Simulation summary

r2SCAN gives the (013) face of Co3Al2B2 (P2/m) a workfunction of 4.8 eV.

Boltzmann equation in r²SCAN+U+rVV10 predicts that delafossite CuFeO2 (R-3m) (remark: without scattering by spins) has a smallest eigenvalue of the κ_lat tensor (r2SCAN+U+vdW, T = 300 K) of 18.14 W/(m K), a phonon thermal conductivity anisotropy factor at 300 K (most over least conductive direction, vdW-corrected r2SCAN+U) of 1.93 and an average κ_L at 300 K (r2SCAN+U+vdW) of 23.76 W/(m K). When CuFeO2 (R-3m) is measured, the thermal conductivity is 6 W/(m K) (304 K).

r²SCAN+rVV10 gives Bi2AlSe2BrCl4 (P-1) a volumetric mass density of 4.94 g/cm³, an E_hull (compound itself excluded from the hull) of -3 meV/atom and a cohesive energy of 3.28 eV/atom.

r2SCAN predicts that Sc2In3Al (Cmmm) has a bulk modulus B_0 of 72 GPa.